Calculated properties

Task: estimate the PET-OMat-S (machine-learned potential) result for Hf3Te2Se (R32).
Answer: volume per atom 22 Å3/atom

Task: estimate the TM result for D022 VAl<sub>3</sub> (I4/mmm, no. 139) (+0.8% axial strain in the [100] direction).
Answer: calculated E<sub>gap</sub> 0.0 eV

Q: What does PBEsol give for BaTiAs2 (P63/mmc) (remark: without LO-TO splitting)?
A: The highest-frequency Γ mode without LO–TO splitting is 253 cm-1.

Q: What does HSE06 give for Pt4AgTiCu4 (Pmmm)?
A: The volume per atom is 14 Å3/atom.

Q: What does PBEsol give for Sr2AlNbO6 (Fm-3m)?
A: The Hill shear modulus is 112.6 GPa, the aggregate Young's modulus Y (VRH) is 279.6 GPa, the single-crystal elastic constant C11 is 318.4 GPa, the single-crystal elastic constant C12 is 111.5 GPa and the single-crystal elastic constant C44 is 119.2 GPa.

Task: estimate the r2SCAN result for ScAl<sub>2</sub>B<sub>6</sub> (P6/mmm, no. 191).
Answer: electron-phonon resistivity at 300 K 12 micro-ohm cm

Task: estimate the r2SCAN result for In<sub>2</sub>Ga<sub>4</sub>AlP<sub>7</sub> (Imm2, no. 44) (+1% axial strain in the [100] direction).
Answer: energy relative to the unstrained structure 0.849 meV per atom and tension-positive uniaxial stress 1.243 GPa

Measurements on BiTaO4 (Pnna) find a volume of 13.72 Å³/atom (diffraction).
Q: What does r²SCAN+D3(BJ)-ATM give for BiTaO<sub>4</sub> (I4<sub>1</sub>/a, no. 88)?
A: The volume per atom is 13 Å3/atom.

Q: What does HSE06 give for Ca6ZrSe2S6 (Fm-3m)?
A: The calculated E<sub>gap</sub> is 3.1 eV.

Q: What does r2SCAN give for TiCu2Ir (Pmm2)?
A: The density of states within about 0.2 eV of the Fermi energy is 0.508 states/eV per atom, the average Fermi velocity is 3.703 10⁵ m/s, the isotropically averaged Drude plasma energy is 3.981 eV and the direction-averaged ρλ is 13.74 10⁻¹⁶ Ω m².

Q: What does r2SCAN give for In<sub>5</sub>P<sub>2</sub>AsN<sub>2</sub> (R3m, no. 160)?
A: The density ρ is 5.605 g/cc, the mean nearest-neighbour (NN) spacing is 2.344 Å, the unit-cell edge length a is 3.938 Å, the cell length c is 48.91 Å and the average of the 4 shortest interatomic distances from the N site is 2.294 Å.

Q: What does r2SCAN give for Ag<sub>2</sub>HgSiSe<sub>3</sub>Te (Cm, no. 8)?
A: The volume per atom is 27 Å3/atom.

Q: What does HSE06 give for LiBaBi (P4/nmm, no. 129)?
A: The calculated E<sub>g</sub>^dir is 0.706 eV.

Q: What does PBEsol give for CsNaZn<sub>2</sub>P<sub>2</sub> (P-3m1, no. 164)?
A: The elastic-constant Debye temperature T<sub>D</sub> is 302.1 K.

Q: What does optB88-vdW give for Y3GaSe2 (Immm) (-1% biaxial strain in the (001) plane)?
A: The density of states within about 0.2 eV of the Fermi energy is 0.232 states/eV per atom.

Task: estimate the r²SCAN+D3(BJ) result for Ag2TeI6 (R-3) (remark: without LO-TO splitting).
Answer: highest-frequency Γ mode without LO–TO splitting 152 cm-1

Q: What does HSE06 give for Cd<sub>2</sub>BeZnS<sub>2</sub>Se<sub>2</sub> (Pm, no. 6)?
A: The calculated E<sub>gap</sub> is 2.6 eV.

Q: What does LDA give for BaZnOTe (P3m1, no. 156)?
A: The minimum optical phonon frequency ω<sub>min</sub> at the Γ point (imaginary modes negative) is 69.97 cm-1.

Task: estimate the r2SCAN result for ScIn<sub>2</sub>AlN<sub>4</sub> (Amm2, no. 38) (under 4 GPa pressure).
Answer: volume per atom 14 Å3/atom

Q: What does PBEsol give for NaHg<sub>2</sub>GaTe<sub>4</sub> (I-42m, no. 121)?
A: The Hill shear modulus is 7.24 GPa, the aggregate Young's modulus Y (VRH) is 20.24 GPa, the single-crystal elastic constant C11 is 45.05 GPa, the single-crystal elastic constant C12 is 30.74 GPa, the single-crystal elastic constant C13 is 28.83 GPa and the single-crystal elastic constant C33 is 35.45 GPa.

Q: What does PBEsol give for Mo<sub>4</sub>Al<sub>3</sub>Pt (Cmm2, no. 35)?
A: The density of states within about 0.2 eV of the Fermi energy is 0.679 states/eV per atom.

Q: What does SOGGA11-X give for VSeBr (P2<sub>1</sub>/m, no. 11)?
A: The calculated E<sub>gap</sub> is 2.5 eV.

Q: What does TPSS give for GaAl<sub>4</sub>P<sub>5</sub> (I-4m2, no. 119)?
A: The hole eff. mass (directional harmonic avg.) is 0.338 m₀.

Q: What does r2SCAN give for CaIn2O4 (Cmcm)?
A: The minimum optical phonon frequency ω<sub>min</sub> at the Γ point (imaginary modes negative) is 54.38 cm-1.